DFT results

When a sheet of orthorhombic Ti₄N₄Cl₃Br in Fmm2, no. 42 (number of layers: 2) is calculated with PBE0, the computed smallest direct gap is 2.132 eV.

We ran DFT-PBE on rutile HfO₂ in P4₂/mnm, no. 136 and found that its computed smallest direct gap is 3.856 eV. Experimentally, HfO2 (phase not stated) has a smallest direct gap of 5.9 eV.

When the (112̄0) face of trigonal magnesium phosphide Mg₃P₂ in P3̄m1, no. 164 (t_film = 10.3 Å) is calculated with HSE06@PBE, the computed smallest direct gap is 1.510 eV. Experiment gives bulk Mg3P2 (Ia-3) a band gap of 1.6 eV (approximate value).

When a sheet of trigonal MoSeTe in P3̄m1, no. 164 (1 ML) is calculated with rVV10, the computed smallest direct gap is 1.331 eV.

We ran DFT-HSE06 on a sheet of monoclinic Ge₂Sb₄SeTe₇ in Cm, no. 8 (1 ML) and found that its computed smallest direct gap is 0.843 eV.

We ran PBE+D3(BJ) on the (001) surface of diamond-cubic Ge in Fd-3m (4.3 Å film, hydrogen-capped) and found that its computed smallest direct gap is 2.132 eV.

We ran DFT-PBE on the (100) face of monoclinic magnesium zinc oxide Mg₂ZnO₃ in C2/m, no. 12 (t_film = 6.4 Å) and found that its computed smallest direct gap is 2.374 eV.

When a sheet of rhombohedral Bi₂Se₃ (1 ML) is calculated with HSE06@PBE, the computed smallest direct gap is 1.753 eV. Experimentally, Bi2Se3 (tetradymite-type, 6 quintuple layers, R-3m) has an optical gap of 0.5 eV (few layers, film, 6 layers, optical absorption).

When the (100) face of β-NaFeO2-type ZnGeN₂ (t_film = 10.8 Å) is calculated with HSE06@PBE, the computed smallest direct gap is 2.381 eV. As measured, bulk ZnGeN2 (orthorhombic, Pna21) has a band gap of 3.3 eV (direct).

When the (110) surface of C in Fd-3m (3.8 Å film, hydrogen-capped) is calculated with HSE06@PBE, the computed smallest direct gap is 3.581 eV. In experiments on bulk C (diamond, Fd-3m), the smallest direct gap is 7.02 eV (single crystal, 295 K, type IIb, optical).

We ran DFT-PBE on the (001) face of cubic rubidium fluoride RbF in Fm3̄m, no. 225 (t_film = 13.7 Å) and found that its computed smallest direct gap is 4.933 eV. Experimentally, bulk RbF (Fm-3m) has an optical gap of 9.5 eV (lowest absorption peak).

We ran SCAN on the (010) face of orthorhombic Ga₃PAs₂ in Imm2, no. 44 (t_film = 5.9 Å) and found that its computed smallest direct gap is 1.044 eV.